Formula	Symmetry	System	Functional	Remark	Volume per atom [Å^3/atom]	measured
rhombohedral perovskite lanthanum aluminate	-	+2% biaxial strain in the (11-20) plane	LDA	-	10.8	unstrained LaAlO3 (R-3c): volume = 11.05 Å³/atom (diffraction)
SnGe$_{7}$Si$_{4}$	P3m1, no. 156	+3% biaxial strain in the (0001) plane	LDA	-	23.0	-
CoAg	R-3m, no. 166	at 12 GPa	PBE	-	13.5	-
Ga$_{13}$Ge$_{2}$	R-3m, no. 166	-	PET-OMAD-S (machine-learned potential)	-	23.3	-
HfZr2TiO8	I-4	-	SevenNet-l3i5 (machine-learned potential)	-	11.3	-
Ag (silver)	-	-	r2SCAN	-	17.3	volume = 17.05 Å³/atom (293 K, diffraction)
Si7C	P3m1	-	GFN1-xTB (tight binding)	-	19.3	-
wurtzite cadmium sulfide	P6$_{3}$mc, no. 186	-	LDA	-	23.6	volume = 25.12 Å³/atom (diffraction)
Hg2BiBr	P3m1	-	PBE	-	34.6	-
BeZnSeTe	P3m1, no. 156	-	r2SCAN	-	22.9	-
B$_{13}$C$_{2}$	R-3m, no. 166	-	PBE	-	7.5	-
LiNa$_{2}$CuTe$_{2}$	P-6m2, no. 187	-	PBEsol	-	23.7	-
LiCr3O8	Pnnm	-	r2SCAN	not the ground state	11.6	-
Co2NiCu2Al5	P4mm	+1.5% biaxial strain in the (001) plane	SevenNet-l3i5 (machine-learned potential)	-	12.6	-
thortveitite-type cadmium pyrovanadate	-	-	r2SCAN	-	14.1	Cd2V2O7 (P-1): volume = 12.79 Å³/atom (296 K, diffraction)
Ni$_{2}$Ge (dinickel germanide)	P6$_{3}$/mmc, no. 194	at 1.5 GPa	r2SCAN	-	11.4	-